GGA-PBEsol predicts that Au₅InK₃ [Imma] (r2SCAN structure, axes a < c < b) has a product ρλ of resistivity and mean free path (constant mean free path, along a) of 27.9 ×10⁻¹⁶ Ω m², a product ρλ of resistivity and mean free path (constant mean free path, along b) of 43.0 ×10⁻¹⁶ Ω m², a product ρλ of resistivity and mean free path (constant mean free path, along c) of 46.6 ×10⁻¹⁶ Ω m² and a product ρλ of resistivity and mean free path (constant mean free path, from the conductivity's mean over directions) of 37.2 ×10⁻¹⁶ Ω m².

r2SCAN+rVV10 gives a surface Cu atom (bonded to 9 Cu, and to Cl of the adsorbate; level with the adsorbate-free surface's top heavy atom; one of 6 alike) beside reacted Cl2 (split into 2 × Cl (on Cu)) on clean Cu(111) surface (coverage 1.14 per nm²) (remark: other products may be lower) a shortest bond length Cu-Cu of 2.47 Å, a longest bond length Cu-Cu of 2.58 Å and a bond length Cu-Cl (to the adsorbate) of 2.37 Å.

GGA-PBEsol gives non-polar orthorhombic (Pbcn) HfO2 with Al on 6.25% of the cation sites and Nb on 6.25% of the cation sites (stress-free, one quasi-random Hf28Al2Nb2O64 cell) (remark: not checked against measurements) an energy relative to the polar Pca21 phase of 28.1 meV per formula unit.

r2SCAN ΔSCF on r2SCAN+rVV10 geometries gives an O atom (in OH; bonded to H, and to Si of the surface) of reacted SiMe3(OH) (split into C3H9Si (on Si) and OH (on Si)) on p(2×2) asymmetric-dimer reconstruction of clean Si(100) (coverage 0.85 per nm²) (remark: its lab check passed, but had no case like this; other products may be lower) a core-level O 1s binding energy (from the vacuum level of the adsorbate-free surface, calibrated to one measured line) of 537.04 eV.

r2SCAN-D4/SMD//B3LYP-D4 gives Ge–O bond cleavage in Ge(OH)₃-OGeH₃ (a cluster model of GeO₂) by HF₂⁻ in aqueous solution (3 further explicit waters, etchant at 1 mol/L, associative path) (remark: this method missed its lab check) a Gibbs energy of the reactant complex relative to the separated reactants (25 °C) of 2.4 kJ/mol, a Gibbs energy of the first transition state relative to the separated reactants (Ge-F forms, 25 °C) of 30.4 kJ/mol, a Gibbs energy of the first intermediate relative to the separated reactants (adduct, 25 °C) of 1.2 kJ/mol, a Gibbs energy of the second transition state relative to the separated reactants (H transfer, 25 °C) of 8.5 kJ/mol, a Gibbs energy of the second intermediate relative to the separated reactants (adduct, 25 °C) of 2.3 kJ/mol and a Gibbs energy of the third transition state relative to the separated reactants (Ge-O breaks, 25 °C) of 14.4 kJ/mol.

PBE0-D3(BJ) predicts that the gas-phase reaction Ta(NMe2)3 → Ta(NMe2)2 + NMe2 has a Ta-N distance to the leaving ligand in the reactant of 1.946 Å, a total Wiberg-Mayer bond order to the leaving ligand of 1.11, a relaxed force constant of the bond that breaks of 381 N/m, a Bader charge on the leaving ligand in the reactant of -0.53 e and an electronic dissociation energy to unrelaxed fragments of 389 kJ/mol.

r2SCAN on r2SCAN+rVV10 geometries predicts that a free-standing (001) film of 6 cation layers cut from polar orthorhombic (Pca21) HfO2 (polar axis c, 1×2 cell, with 2 × (OH⁻ added on the positive face and H⁺ added on the negative face), doped with 1 Nb for Hf and 1 N for O per 52 Å² cell, dopants in the outermost cation layer at the polarization's negative face) (remark: not checked against measurements) has a solution energy (taking up monoclinic NbON and giving off monoclinic HfO2) of -0.671 eV per Nb.

HSE06 on r2SCAN geometries predicts that an O atom (bonded to 4 In at 2.18 to 2.31 Å) in non-crystalline In–Ga–Zn oxide with [In]:[Ga]:[Zn] = 10:1:1 (defect-free, quenched sample 1) (remark: such values missed their lab check; a learned potential made the glass) has a quadrupole coupling C_Q of ¹⁷O of 1.38 MHz.

harmonic transition-state theory on RPBE//rev-vdW-DF2 predicts that dissociation of adsorbed SiH₂CH₂CHCH₂ into SiHCH₂CHCH₂* and H* on Si-terminated CoSi₂(111) has a log10 of the forward rate constant in s⁻¹ (200 °C) of 10.4, a log10 of the forward rate constant in s⁻¹ (300 °C) of 10.8, a log10 of the forward rate constant in s⁻¹ (400 °C) of 11.1 and a log10 of the backward rate constant in s⁻¹ (300 °C, per site at unit coverages) of 8.4.

ωB97X-D3(BJ) gives gaseous YBr2⁺ (singlet, cation of: yttrium dibromide) a harmonic wavenumber (mode 1 of 3 in ascending order) of 58 cm-1, a harmonic wavenumber (mode 2 of 3 in ascending order) of 308 cm-1 and a harmonic wavenumber (mode 3 of 3 in ascending order) of 347 cm-1.

r2SCAN+rVV10 predicts that benzaldehyde adsorbed on 4H-SiC(0001), with one OH on each top Si atom (coverage 1.02 per nm², intact) (remark: not checked against measurements; an idealized termination) has an adsorption energy (negative if bound) of -0.62 eV.

rev-vdW-DF2 predicts that AlMe2Cl adsorbed on bare NiAl(110) (coverage 1.08 per nm², intact) (remark: the same calculation in r2SCAN+rVV10 missed its lab check) has an adsorption energy (against half a free [AlMe2Cl]2 molecule) of -0.51 eV.

LC-ωPBE-D3(BJ)/SMD//B3LYP-D4 gives HF attack on a Si(GeH₃)₂(OH)-GeH₃ cluster representing SiGe with Si–Ge bond rupture in aqueous medium (3 further explicit waters, etchant at 1 mol/L, associative path) (remark: this method missed its lab check) a Gibbs energy of the reactant complex relative to the separated reactants (25 °C) of 19.2 kJ/mol, a Gibbs energy of the first intermediate relative to the separated reactants (adduct, 25 °C) of 64.9 kJ/mol, a Gibbs energy of the second transition state relative to the separated reactants (Si-Ge breaks, 25 °C) of 92.7 kJ/mol, a Gibbs energy of the second intermediate relative to the separated reactants (with the bond broken and a new group on the center, 25 °C) of 85.2 kJ/mol and a Gibbs energy of the product complex relative to the separated reactants (25 °C) of -64.3 kJ/mol.

r²SCAN predicts that a Zn atom (bonded to 4 O; 3.30 Å from the defect) at interstitial H (charge -1; as H on metal; nearest metals In at 1.9 Å, In at 1.9 Å, Ga at 3.2 Å, Ga at 3.2 Å and Zn at 3.3 Å) in InGaZnO₄ in a low-density amorphous state at 4.75 g/cm³ (remark: such values missed their lab check; a learned potential made the glass; usually not the lowest form at this charge; includes a lasting rearrangement of the glass) has a quadrupole coupling C_Q of ⁶⁷Zn of 19.2 MHz and a field-gradient asymmetry η of 0.69.

RPBE ΔSCF on r2SCAN+rVV10 geometries predicts that a surface Ru atom (bonded to O and 9 Ru, and to N of the adsorbate; 1.1 Å below the adsorbate-free surface's top heavy atom; one of 2 alike) beside adsorbed atomic N on O-precovered Ru(0001) (0.25 ML, hcp sites, 2×2) (coverage 0.99 per nm²) has a core-level Ru 3d5/2 binding energy (from the Fermi level, calibrated to one measured line) of 280.26 eV and a core-level Ru 3d5/2 binding-energy shift (relative to the substrate's own line) of 0.26 eV.

HSE06-D3(BJ)//r2SCAN+rVV10 predicts that the reaction H* + H* → H2(g) (recombinative desorption) at the two atoms of one dimer (Si-H and Si-H) on Si(001)-(2×1):H with one Ge atom at the nearest non-bonded equivalent top-layer site to the reaction site (2.36 nm² cell) (remark: r2SCAN+rVV10 missed its lab check on barriers) has an activation barrier of 2.65 eV and a reverse barrier (from the adsorbed products) of 0.53 eV.

harmonic transition-state theory on r2SCAN+rVV10//rev-vdW-DF2 predicts that the reaction MoCp(CO)2(NO)* → MoCp(CO)(NO)* + CO* on Mo(110) precovered with 11.4 O per nm² (1.75 nm² cell) (remark: the same calculation in rev-vdW-DF2 missed its lab check on clean surfaces' barriers; the layer has a lower arrangement that the search missed; the barrier may be too high, as the path starts above the reactants' lowest state; the layer rearranges into a higher form than its reference, and a lower one may exist) has a log10 of the reaction probability per collision from the gas (300 °C, if the layer doesn't block it) of 0.0.

harmonic transition-state theory on RPBE//rev-vdW-DF2 gives dissociation of cyclic CH(SiH)CHCHCHCH* into (Cp)* + SiH* on Si-terminated NiSi₂(111) a log10 of the forward rate constant in s⁻¹ (200 °C) of 10.5, a log10 of the forward rate constant in s⁻¹ (300 °C) of 11.1, a log10 of the forward rate constant in s⁻¹ (400 °C) of 11.6 and a log10 of the backward rate constant in s⁻¹ (300 °C, per site at unit coverages) of 10.1.

r2SCAN-D4//ωB97X-D3(BJ) gives gaseous Si(CF3)F2 (name: difluoro(trifluoromethyl)silicon) (remark: not checked against measurements) a vertical ionization energy of 10.05 eV, an adiabatic ionization energy of 8.96 eV, a vertical electron affinity of 1.63 eV and an anion vertical detachment energy of 3.09 eV.

GGA-PBEsol gives MoSi2-type PdTi₂ a lattice constant a of 3.086 Å and a lattice constant c of 9.795 Å. In experiments on PdTi2 (I4/mmm), a = 3.09, c = 10.054 Å (X-ray powder diffraction).

r²SCAN predicts that a Ga dangling bond with two As and one O back-bond near the Al₂O₃/Ga-terminated GaAs(001) interface (0.8 Å into the GaAs from interface 1, the upper cation-terminated (001) face of GaAs against Al2O3, total charge -1, reaction: Ga-H + H in a bond of the channel → bare Ga + H2) (remark: one path at one site in one model; the H2 is bound to the site; an end point may not be fully relaxed; the path dips below its start; only H's modes are counted; not checked against measurements) has a zero-point correction to the forward barrier (with hydrogen) of 0.011 eV, a zero-point correction to the forward barrier (with deuterium) of 0.008 eV, a zero-point correction to the reverse barrier (with hydrogen) of -0.012 eV, a zero-point correction to the reverse barrier (with deuterium) of -0.009 eV, a zero-point correction to the reaction energy (with hydrogen) of 0.023 eV and a zero-point correction to the reaction energy (with deuterium) of 0.016 eV.

RPBE at r2SCAN's lattice predicts that N on O's site next to P on Si's site in α-quartz SiO2 [P3221] (charge 0, C1 symmetry, local vibrational mode: the 2nd highest of 3, mostly of atoms other than the defect's N and P, in a phonon gap) (remark: its lab check passed, but had no case like this) has a harmonic wavenumber of 970 cm-1.

r2SCAN+rVV10 gives one NH3 molecule in organosilicate glass (SiCOH) with 25% of its bridges as Si-CH₂-Si (Si₃₂C₁₆O₄₈H₃₂ model) (at one cell's lowest site, centred 2.43 Å from the nearest atom of the undisturbed glass, closest contact H to O 2.31 Å, at rest) (remark: the glass is a bond-switching model) a harmonic wavenumber of the guest with the glass held still (highest mode) of 3550 cm-1, a harmonic wavenumber of the guest with the glass held still (2nd highest mode) of 3540 cm-1, a harmonic wavenumber of the guest with the glass held still (3rd highest mode) of 3430 cm-1, a harmonic wavenumber of the guest with the glass held still (4th highest mode) of 1650 cm-1, a harmonic wavenumber of the guest with the glass held still (5th highest mode) of 1650 cm-1 and a harmonic wavenumber of the guest with the glass held still (6th highest mode) of 1090 cm-1.

HSE06 on r2SCAN+rVV10 geometries predicts that a 5-layer stack of WS2 in AbA CaC AcA BaB AbA stacking (sites lettered from the bottom, anions in capitals) (remark: not checked against measurements) has a valence band maximum relative to the vacuum above (at Γ) of -5.489 eV, a share of the valence band maximum on layer 1 from the bottom of 10 %, a share of the valence band maximum on layer 2 from the bottom of 33 %, a share of the valence band maximum on layer 3 from the bottom of 37 %, a share of the valence band maximum on layer 4 from the bottom of 18 % and a share of the valence band maximum on layer 5 from the bottom of 3 %.